Simulation summary

Compound & Symmetry & System & experiment & Theory & Volume [Å^3/atom] \\
\hline
W$_{2}$Se$_{5}$O & I4/mmm & - & - & PET-OMAD-S (machine-learned potential) & 26 \\
Ni5SnSb & P4/mmm & - & - & PET-OMat-S (machine-learned potential) & 14 \\
Al2Cu & Pmmm & - & Al2Cu (I4/mcm): volume = 14.96 Å³/atom (diffraction) & PBEsol & 14 \\
Cs2Rb3AgO2Te & Pmm2 & - & - & GAM & 39 \\
intermetallic CaMgZn$_{2}$Cd & I$\bar{4}$m2 & - & - & rVV10 & 22 \\
barium calcium sulfide BaCaS$_{2}$ & R$\bar{3}$m & biaxially strained by -0.8% in the (0001) plane & - & PET-MAD-S 1.6 (machine-learned potential) & 28 \\
intermetallic TaAu & P4/nmm & -2.4% uniaxial deformation along [100] & - & HSE06 & 17 \\
cobalt hafnium silicide Co$_{2}$HfSi$_{2}$ & I4/mmm & biaxially strained by +1.5% in the (100) plane & - & optB88-vdW & 14 \\
YAu2Si2 & I4/mmm & - & - & HSE06 & 18 \\
Cd$_{2}$Mg$_{3}$S$_{2}$Te$_{3}$ & R3m & biaxially strained by -1% in the (0001) plane & - & PET-MAD-S 1.6 (machine-learned potential) & 29 \\
3R-LaCuO$_{2}$ & - & - & volume = 18.10 Å³/atom (diffraction) & MS1 & 18 \\
alpha-quartz SiO$_{2}$ & P3$_{2}$21 & - & volume = 12.58 Å³/atom (298 K, diffraction) & BKS (force field) & 13 \\
intermetallic YIn$_{2}$Al & P4/mmm & - & - & HSE06 & 23 \\
intermetallic TiV$_{2}$Ga$_{3}$ & Cmmm & - & - & r2SCAN & 14 \\
TiSiC$_{2}$ & P$\bar{4}$m2 & +0.8% uniaxial deformation along [100] & - & r2SCAN & 12 \\
aluminum bismuth selenide AlBiSe & P2$_{1}$/m & - & - & r²SCAN+rVV10 & 30 \\